Compound, Space group, System, Method, Remark, Result, measured
tetragonal NiO (nickel(II) oxide), No. 131, -, r²SCAN, -, cell volume per atom 10 Å3/atom, NiO (Fm-3m): volume 9.08 Å³/atom (diffraction)
monoclinic TiCoScSi2, No. 12, -, r²SCAN, -, DOS within ~0.4 eV of EF 0.588 states/eV per atom, -
tetragonal GaMgSrGe2(100) surface, No. 119, thickness t = 4.3 Å, HSE12s, -, DOS within ~0.2 eV of EF 0.757 states/eV per atom, -
shandite-type Tl2Pd3S2, -, -, HSE, -, DOS within ~0.4 eV of EF 0.374 states/eV per atom; VRH shear modulus G 11.43 GPa; Young's modulus E in the Hill approximation 32.18 GPa; stiffness matrix element C11 75.12 GPa; stiffness matrix element C12 60.58 GPa; stiffness matrix element C13 40.80 GPa, -
trigonal SnTaS3Se, No. 156, -, r2SCAN+D3(BJ)-ATM, -, DOS within ~0.4 eV of EF 0.287 states/eV per atom, -
trigonal GaRaAs(11-20) surface, No. 156, thickness t = 6.5 Å, SG4, -, valence band maximum below the vacuum level 2.9 eV, -
monoclinic BiTeSe4, No. 10, "sheet, 2L", r2SCAN+D3(BJ), -, cleavage energy 0.4 J m-2, -
tetragonal Hf3Te2, No. 139, "Hf-site Sn (10-fold site), 1 in every 15 substituted", optB86b-vdW, -, DOS within ~0.4 eV of EF 0.534 states/eV per atom, -
rhombohedral ordered W0.875Mo0.125, No. 166, "Mo-site Ta, 1 in every 4 substituted", optB86b-vdW, -, DOS within ~0.4 eV of EF 0.531 states/eV per atom, -
tetragonal Ni8Zr, No. 139, -, EAM (force field), -, stiffness matrix element C44 103.4 GPa; ω_max(Γ) of the simulation cell 294.8 cm⁻¹; Poisson's ratio (Voigt–Reuss–Hill average) 0.315; polycrystalline P-wave velocity 5.432 km/s; polycrystalline transverse sound velocity 2.825 km/s; ΘD (elastic) 415.7 K, -
tetragonal AlRh5(101) surface, No. 123, thickness t = 10.6 Å, HSE, doubtful: it includes the strain energy of another functional's geometry, specific surface energy 2.3 J m-2, -
rhombohedral TlBa2KI6, No. 146, "Ba-site Cs (site 1 of 2), 1 in every 8 substituted", r²SCAN, -, M_tot per cell 1 Bohr magnetons; max. atomic spin moment ms 0.230 Bohr magnetons, -
rhombohedral Y4SeS2(11-20) surface, No. 166, thickness t = 9.6 Å, GGA-PBEsol, -, specific surface energy 1.2 J m-2, -
O3-lithium chromium oxide, -, -, r²SCAN, not the ground state, lattice constant a 2.922 Å; c-axis length 14.26 Å, "a = 2.895, c = 14.389 Å (alpha-NaFeO2 type layered, hexagonal setting, powder X-ray diffraction)"
Ba2MgAl2As4, C2/m, -, MACE-MPA-0 (machine-learned potential), -, formation energy -0.8 eV atom⁻¹, -
Au4Ga3Sn3, P3m1, -, r²SCAN, -, lattice constant a 4.369 Å; c-axis length 13.00 Å, -
tetragonal Pd4RuSc5(110) surface, No. 123, thickness t = 6.9 Å, vdW-DF-C09, -, vacuum work function 3.5 eV, -
monoclinic HZn2BO4, No. 4, "neutral B vacancy, supercell size: 32 atoms, reference: pure elements", HSE, doubtful: it includes the strain energy of another functional's geometry, defect formation energy 10.4 eV, -
LaYPd5Ga2, P4/mmm, "Si substituting for Ga, 1 in 8", optB88-vdW, -, DOS within ~0.4 eV of EF 0.498 states/eV per atom, -
tetragonal Al3Ru4Mo, No. 139, "neutral Ru on the Mo site, supercell size: 32 atoms, reference: pure elements", rev-vdW-DF2, doubtful: it includes the strain energy of another functional's geometry, defect formation energy 1.4 eV, -
MnHgC4N4S4, P1, "neutral C-on-N antisite, 28-atom cell, from the pure elements", r2SCAN+rVV10, doubtful: it includes the strain energy of another functional's geometry, defect formation energy 3.4 eV, -
hexagonal PtTmP, No. 187, -, DFT-LDA, -, DOS within ~0.2 eV of EF 5.546 states/eV per atom; average Fermi velocity 0.500 10⁵ m/s; spin polarization P close to the Fermi level -92.05 %; max. atomic spin moment ms 1.361 Bohr magnetons, -
tetragonal Al3CuRu, No. 107, "Ru-site Ni, 1 in every 5 substituted", OFR2, -, DOS within ~0.4 eV of EF 0.324 states/eV per atom, -
Cd2HgTe3, Cc, -, r²SCAN, -, lattice constant a 8.036 Å; b-axis lattice constant 13.93 Å; c-axis length 8.036 Å, -